Computed values

TaNbO5 in Pm, no. 6, +2% uniaxial strain parallel to [001] | GGA-PBE | mean electron effective mass: 0.68 electron masses
Mg4CdO5 in R-3m | r²SCAN | mean electron effective mass: 0.46 electron masses
rock-salt TiN in Fm-3m, -4.5% biaxial strain in the (001) plane, other dimensions held | GFN1-xTB (tight binding) | energy relative to the unstrained cell: 67.33 meV/atom | mean in-plane stress, positive in tension: -30.97 GPa
NbMo2ReS8 in P-6m2, no. 187 | rVV10 | density of states within about 0.4 eV of the Fermi level: 0.409 states/eV per atom | largest spin moment on one atom: 0.000 μB
HfSi2C3 in P63mc, no. 186, in the TiSi2C3 lattice | GGA-PBE | mean distance to the nearest neighbour: 1.893 Å | mean distance from the Hf site to its 4 nearest neighbours: 2.076 Å
NaMn2Si3O9 in P-1 | PBE+U | formation energy: -2.76 eV per atom
InI3 in P21/c, +3% biaxial strain in the (001) plane | rev-vdW-DF2 | energy relative to the unstrained cell: 2.490 meV/atom | mean in-plane stress, positive in tension: 0.285 GPa
LuH2Cl in P6/mmm, no. 191 | GGA-PBEsol | formation energy: -1.22 eV per atom
WMoO6 in Imma, no. 74 | PET-MAD-S 1.6 (machine-learned potential) (remark: without LO-TO splitting) | highest zone-center phonon frequency: 1006 cm⁻¹
Ru2Ir in P-3m1, no. 164 | PET-OMat-S (machine-learned potential) | volume: 14.0 Å³ per atom
In2GaTe2Se in Immm, no. 71, under 2 GPa | DFT-LDA | density of states within about 0.2 eV of the Fermi level: 0.333 states/eV per atom
wurtzite copper(I) chloride in P63mc, no. 186, ε_biax = +3% in the (0001) plane, all other strains zero | GGA-PBE | theoretical smallest direct gap: 0.444 eV [measured: unstrained CuCl (F-43m): band gap = 3.31 eV]
KScAu2Al2 in Cm | PET-OMat-S (machine-learned potential) | volume: 22.3 Å³ per atom
graphite (carbon) in P63/mmc, no. 194, (0001)-plane biaxial strain: +0.5% | r2SCAN+rVV10 | lowest optical phonon at the zone centre (negative if imaginary): 46.46 cm⁻¹
BSb in F-43m | DFT-LDA | theoretical band gap: 0.71 eV
beta-Mg3As2 in P-3m1 | PBE+D3(BJ) | volume: 20.6 Å³ per atom [measured: Mg3As2 (Pn-3m): volume = 22.70 Å³/atom (diffraction)]